DFT results

ordered Sn0.25Si0.25Ge0.5 (No. 115) by HSE06 → calculated largest Eg near the Fermi energy 0.353 eV, calculated HOMO-LUMO energy gap ΔEHL 0.353 eV
wolframite InTaO4 (No. 13), Al_In, 1 in 8 by HSE06 → calculated largest Eg near the Fermi energy 5.350 eV, calculated HOMO-LUMO energy gap ΔEHL 5.350 eV
stannite-type Cu2HgGeS4, vanadium incorporated on the Ge sublattice, 1 in 4 by HSE06 → calculated largest Eg near the Fermi energy 1.250 eV, calculated HOMO-LUMO energy gap ΔEHL 1.250 eV, net spin magnetization integrated over the cell 0.999 μ_B, highest spin moment of any atom 1.190 μ_B; vs experiment: undoped Cu2HgGeS4 (high-temperature orthorhombic, Pmn21): band gap = 1.6 eV
Ga2 Se1 Te2 (No. 9) by HSE06 → calculated largest Eg near the Fermi energy 2.021 eV, calculated HOMO-LUMO energy gap ΔEHL 2.021 eV; vs experiment: Ga2 Se1 Te2 (defect zincblende, vacancies without long-range order, F-43m): band gap = 1.27 eV (optical transmission and reflectance)
ilmenite-type ZnSiO3, Ga_Zn, 1 in 8 by DD-r2SCANH → calculated largest Eg near the Fermi energy 4.131 eV, calculated HOMO-LUMO energy gap ΔEHL 2.329 eV, net spin magnetization integrated over the cell 1 μ_B, highest spin moment of any atom 0.256 μ_B
ordered Mg0.4Cd0.4Hg0.2Te (No. 5), neutral V_Te (next to 1 Cd, 1 Hg and 2 Mg), 30-atom cell by DD-r2SCANH → calculated largest Eg near the Fermi energy 2.551 eV, calculated HOMO-LUMO energy gap ΔEHL 2.551 eV
thallium aluminum fluoride Tl2AlF5 (No. 63), Cd_Tl, 1 in 8 by RS-DDH (remark: doubtful) → calculated largest Eg near the Fermi energy 3.300 eV
ordered WSe1.5Te0.5, S_Se (site 1 of 3) in a sheet, 16.7% S by HSE06 → calculated largest Eg near the Fermi energy 0.302 eV, calculated HOMO-LUMO energy gap ΔEHL 0.302 eV
chalcopyrite AgAlS2, In_Ag, 1 in 8 by HSE06 (remark: doubtful) → calculated largest Eg near the Fermi energy 1.126 eV; vs experiment: undoped AgAlS2 (I-42d): band gap = 3.13 eV (single crystal, room-temperature gap)
ordered W0.5Mo0.5S1.5Se0.5 (No. 164), Br_S (site 2 of 3), 1 in 18 by HSE06+D3(BJ) → calculated largest Eg near the Fermi energy 0.485 eV, calculated HOMO-LUMO energy gap ΔEHL 0.000 eV
As1 P1 Rh1 (No. 1), neutral H_i, 36-atom cell by r2SCAN → calculated largest Eg near the Fermi energy 0.209 eV, calculated HOMO-LUMO energy gap ΔEHL 0.000 eV
In2GaAl4P7 (Cm), neutral In vacancy (site 1 of 2), 28-atom cell by HISS (remark: doubtful: the moment doesn't fit the electron count, so bands are partly filled on this k-mesh) → calculated largest Eg near the Fermi energy 1.150 eV, calculated HOMO-LUMO energy gap ΔEHL 0.000 eV, net spin magnetization integrated over the cell 2 μ_B, highest spin moment of any atom 0.465 μ_B
AlSiCN (P3m1) by M06-SX → calculated largest Eg near the Fermi energy 4.529 eV, calculated HOMO-LUMO energy gap ΔEHL 4.529 eV
ordered Ba0.25Sr0.75O (No. 65), Y_Ba, 1 in 4 by HSE06 → calculated largest Eg near the Fermi energy 4.187 eV, calculated HOMO-LUMO energy gap ΔEHL 0.000 eV
potassium manganese hydride K2MnH6 (No. 225) by HSE06 → calculated largest Eg near the Fermi energy 4.287 eV, calculated HOMO-LUMO energy gap ΔEHL 4.287 eV, highest spin moment of any atom 2.671 μ_B
barium strontium niobium oxide Ba3SrNb2O9 (No. 164), Zr_Nb, 1 in 4 by HSE06 → calculated largest Eg near the Fermi energy 3.538 eV, calculated HOMO-LUMO energy gap ΔEHL 0.000 eV, net spin magnetization integrated over the cell 1 μ_B, highest spin moment of any atom 0.301 μ_B
barium lanthanum tantalum oxide Ba2LaTaO6 (No. 148), Hf_La, 1 in 4 by HSE06 → calculated largest Eg near the Fermi energy 4.596 eV, calculated HOMO-LUMO energy gap ΔEHL 0.000 eV
magnesium oxide MgO2 (No. 205), B_O, 12.5% B by evGW0@r2SCAN → calculated largest Eg near the Fermi energy 3.198 eV, calculated HOMO-LUMO energy gap ΔEHL 3.198 eV; vs experiment: MgO2 (Pa-3): optical gap = 4.41 eV (nanostructure, UV-Vis absorption)
rhombohedral perovskite LaAlO3, B_Al, 1 in 8 by r2SCAN+rVV10 → calculated largest Eg near the Fermi energy 4.039 eV, calculated HOMO-LUMO energy gap ΔEHL 4.039 eV; vs experiment: undoped LaAlO3 (perovskite, R-3c): band gap = 5.6 eV
Ge1 O8 Zr3 (No. 121) by r2SCAN+SOC → calculated largest Eg near the Fermi energy 4.600 eV, calculated HOMO-LUMO energy gap ΔEHL 4.600 eV
ordered PbSe0.25Te0.75 (No. 2), In_Pb (next to 1 Se and 5 Te), 1 in 16 by HSE06 (remark: doubtful) → calculated largest Eg near the Fermi energy 0.354 eV
ordered K0.5Li0.5CuCl2 (No. 23) by HSE12 → calculated largest Eg near the Fermi energy 4.174 eV, calculated HOMO-LUMO energy gap ΔEHL 4.174 eV
lithium zinc chloride LiZnCl3, neutral V_Li in a sheet, 40-atom cell by PBEsol → calculated largest Eg near the Fermi energy 4.566 eV, calculated HOMO-LUMO energy gap ΔEHL 0.000 eV
Cu2CdSiS2Se2 (C2) by r2SCAN → calculated largest Eg near the Fermi energy 1.071 eV, calculated HOMO-LUMO energy gap ΔEHL 1.071 eV